Simulation summary

Task: estimate the PBE result for a sheet of V2MoO8 (-0.5% uniaxial strain along a shortest lattice vector).
Answer: calculated bandgap 1.27 eV

Q: What does HSE06 give for ordered Cd$_{0.5}$Zn$_{0.5}$S (space group No. 156)?
A: The calculated bandgap is 2.52 eV.

Task: estimate the LDA result for Al$_{3}$In$_{2}$N$_{7}$Sc$_{2}$ (space group No. 160) ((0001) biaxial strain, ε = -3%).
Answer: calculated bandgap 0.46 eV

Task: estimate the HSE06@PBE result for β-bismuth monoiodide.
Answer: calculated bandgap 0.92 eV
In the lab, it shows a band gap of 0.09 eV (ARPES).

Task: estimate the LAK result for CdH$_{6}$Zr (space group No. 166).
Answer: calculated bandgap 0.00 eV

Task: estimate the LDA result for ZrReS₂Se₂ (space group P-6m2, No. 187).
Answer: calculated bandgap 0.00 eV

Task: estimate the rev-vdW-DF2 result for SrO (space group P4/nmm).
Answer: calculated bandgap 3.02 eV
As measured, SrO (Fm-3m) has a band gap of 5.7 eV.

Q: What does GW (G₀W₀@PBE) give for BrClInK (space group No. 99) (in the TlInClBr lattice)?
A: The calculated bandgap is 3.97 eV.

Task: estimate the r2SCAN result for CuPt-ordered Ga$_{0.5}$Al$_{0.5}$As.
Answer: calculated bandgap 1.32 eV

Q: What does WC give for HfRuSi (space group No. 216) (in the VRuSi lattice)?
A: The calculated bandgap is 0.00 eV.

Task: estimate the SCAN result for aluminum antimonide.
Answer: calculated bandgap 1.39 eV
In experiments on AlSb (F-43m), the band gap is 1.58 eV (sphalerite, 300 K, indirect).

Q: What does HSE06 give for Mn3PtN (space group P-4m2)?
A: The calculated bandgap is 0.00 eV.

Q: What does PBE give for AlAuMg (space group No. 216)?
A: The calculated bandgap is 0.00 eV.

Q: What does HSE06@PBE give for O3-NaO$_{2}$Rh (space group No. 166) (+3% biaxial strain in (0001), no Poisson relaxation)?
A: The calculated bandgap is 2.72 eV.
In experiments on unstrained NaO2Rh (R-3m), the band gap is 1.8 eV (298 K, UV-vis diffuse reflectance).

Task: estimate the PBE0+D4 result for ordered Cd$_{0.5}$Zn$_{0.5}$Se$_{0.5}$S$_{0.5}$ (space group No. 25) (-3% biaxial strain in (001), no Poisson relaxation).
Answer: calculated bandgap 2.70 eV
In the lab, Cd0.5Zn0.5Se0.5S0.5 (wurtzite, P63mc) shows a band gap of 2.43 eV (film, 300 K, optical transmission).

Q: What does PBEsol give for HfPtSi (space group No. 216)?
A: The calculated bandgap is 1.27 eV.

Task: estimate the PBE result for ordered Sc$_{0.6}$In$_{0.2}$Ga$_{0.2}$N (space group No. 8).
Answer: calculated bandgap 1.03 eV

Task: estimate the PBE result for BiMg$_{2}$Rb$_{2}$Sb (space group No. 99) (uniaxially strained by +2% along [001], zero transverse strain).
Answer: calculated bandgap 0.58 eV

Task: estimate the r2SCAN result for α-GeSe (space group Pnma).
Answer: calculated bandgap 1.05 eV
In the lab, it shows a band gap of 1.0 eV (single crystal, optical absorption).

Task: estimate the PBE result for B1 lanthanum arsenide (+1.5% uniaxial strain parallel to [110]).
Answer: calculated bandgap 0.00 eV

Task: estimate the r2SCAN result for KH2PO3Te (space group Cm).
Answer: calculated bandgap 3.49 eV

Task: estimate the HSE06@PBE result for δ-CsPbI3 (space group Pnma).
Answer: calculated bandgap 3.10 eV

Q: What does PBE give for SnHfS2Se2 (space group P2/m)?
A: The calculated bandgap is 0.00 eV.

Task: estimate the r2SCAN+D4 result for Al$_{2}$Mg$_{3}$O$_{6}$ (space group No. 160) (+1.6% biaxial strain in (0001), no Poisson relaxation).
Answer: calculated bandgap 4.20 eV